Simulation summary

MACE-MPA-0 (machine-learned potential) predicts that Ba1 Hf2 O6 Sr1 (#225) has a modulus of rigidity (Hill average) of 98.66 GPa, a Hill-averaged Young's modulus of 246.1 GPa, an elastic stiffness coefficient c11 of 316.9 GPa, an elastic stiffness coefficient c12 of 84.77 GPa, an elastic stiffness coefficient c44 of 88.49 GPa and a Poisson's ratio νH in the Hill approximation of 0.247.
PET-OMat-S (machine-learned potential) predicts that CsYV2O6 (P4/mmm) has a modulus of rigidity (Hill average) of 78.75 GPa, a Hill-averaged Young's modulus of 203.2 GPa, an elastic stiffness coefficient c11 of 231.9 GPa, an elastic stiffness coefficient c12 of 128.8 GPa, an elastic stiffness coefficient c13 of 94.26 GPa and an elastic stiffness coefficient c33 of 367.3 GPa.
GFN1-xTB (tight binding) gives Ge1 Si5 Sn2 (#8) a modulus of rigidity (Hill average) of 30.68 GPa and a Hill-averaged Young's modulus of 76.92 GPa.
DFT (LDA) predicts that bct carbon (#139) has a modulus of rigidity (Hill average) of 435.0 GPa, a Hill-averaged Young's modulus of 978.5 GPa, an elastic stiffness coefficient c11 of 983.6 GPa, an elastic stiffness coefficient c12 of 192.0 GPa and an elastic stiffness coefficient c13 of 75.23 GPa. In the lab, C (diamond, Fd-3m) shows a shear modulus of 532.6 GPa (single crystal, GHz-ultrasonic interferometry) and a Young's modulus of 1200 GPa (natural diamond).